formula, symmetry, method, remark, result, measured
orthorhombic antimony(III) telluride, Pnma, PET-OMat-S+D3(BJ) (machine-learned potential), -, shear modulus (Hill average) 10.27 GPa; Young's modulus (Hill average) 27.46 GPa; highest zone-centre vibration of the computed cell 167.1 cm⁻¹; Poisson's ratio (Hill average) 0.337, "Sb2Te3 (R-3m): shear modulus 18 GPa (polycrystal, 300 K, resonant ultrasound), Young's modulus 45 GPa (polycrystal, 300 K, resonant ultrasound)"
Ba5SeS3Te, Cm, PBEsol, without LO-TO splitting, top optical phonon 199 cm-1, -
orthorhombic Ba3SrO4, Cmmm, HSE06, -, energy of formation -2.59 eV/atom, -
tetragonal PtNiGe, P4/nmm, r2SCAN, -, resistivity from phonons at 300 K (in the basal plane) 10.45 μΩ cm; resistivity from phonons at 300 K (along c) 14.02 μΩ cm; electron-phonon coupling constant λ 0.117; electrons' mean free path at 300 K 26.01 nm, -